Within GGA-PBE, rhombohedral caesium hexachloroniobate(V) in R-3, no. 148 is found to have a magnetic moment per atom of 0.00 Bohr magnetons per atom.

Li3MgBi2 in I-42d was studied in r2SCAN meta-GGA, where its magnetic moment per atom equals 0.00 Bohr magnetons per atom.

Within r2SCAN+U, ReTiPb2O6 in C2/m is found to have a magnetic moment per atom of 0.00 Bohr magnetons per atom.

monoclinic Rb<sub>2</sub>Cr<sub>3</sub>S<sub>4</sub> in Cm, no. 8 was studied in r2SCAN meta-GGA (remark: the magnetic order is undecided), where its magnetic moment per atom equals 0.00 Bohr magnetons per atom.

Li3Rh3Bi4 in Fm-3m was studied in r2SCAN meta-GGA, where its magnetic moment per atom equals 0.00 Bohr magnetons per atom.

CoAuSe2Br4 in Fdd2 was studied in r2SCAN+rVV10, where its magnetic moment per atom equals 0.00 Bohr magnetons per atom.

orthorhombic KAlS<sub>2</sub> in P2<sub>1</sub>2<sub>1</sub>2<sub>1</sub>, no. 19 was studied in HSEsol, where its magnetic moment per atom equals 0.00 Bohr magnetons per atom.

trigonal EuCd<sub>2</sub>As<sub>2</sub> in P-3m1, no. 164 was studied in r2SCAN meta-GGA, where its magnetic moment per atom equals 1.40 Bohr magnetons per atom. As measured, EuCd2As2 (P-3m1) has a saturation moment per atom of 1.4 μB (trigonal layered, 4 K, magnetometry).

Within r2SCAN meta-GGA, orthorhombic TmZn<sub>3</sub> in Pnma, no. 62 (remark: 4f moments left out) is found to have a magnetic moment per atom of 0.00 Bohr magnetons per atom.

Within r2SCAN meta-GGA, triclinic PbBiO<sub>2</sub>F in P-1, no. 2 is found to have a magnetic moment per atom of 0.00 Bohr magnetons per atom.

Within r2SCAN meta-GGA, Ti5NiSb3 in P63/mcm (remark: the magnetic order is undecided) is found to have a magnetic moment per atom of 0.00 Bohr magnetons per atom.

rhombohedral NbZn<sub>3</sub>Ga<sub>3</sub> in R-3m, no. 166 was studied in r2SCAN meta-GGA, where its magnetic moment per atom equals 0.00 Bohr magnetons per atom.

Within r2SCAN+U, orthorhombic CrV<sub>2</sub>O<sub>5</sub> in Cmc2<sub>1</sub>, no. 36 is found to have a magnetic moment per atom of 0.75 Bohr magnetons per atom.

Within HSE06 hybrid DFT, Sr2Mn2BiAs3 in Imm2 is found to have a magnetic moment per atom of 0.00 Bohr magnetons per atom.

cubic La<sub>2</sub>CrReN<sub>6</sub> in Fm-3m, no. 225 was studied in r2SCAN meta-GGA, where its magnetic moment per atom equals 0.00 Bohr magnetons per atom.

Within GGA-PBE, cubic magnesium fluorotitanate in Fm-3m, no. 225 is found to have a magnetic moment per atom of 0.00 Bohr magnetons per atom.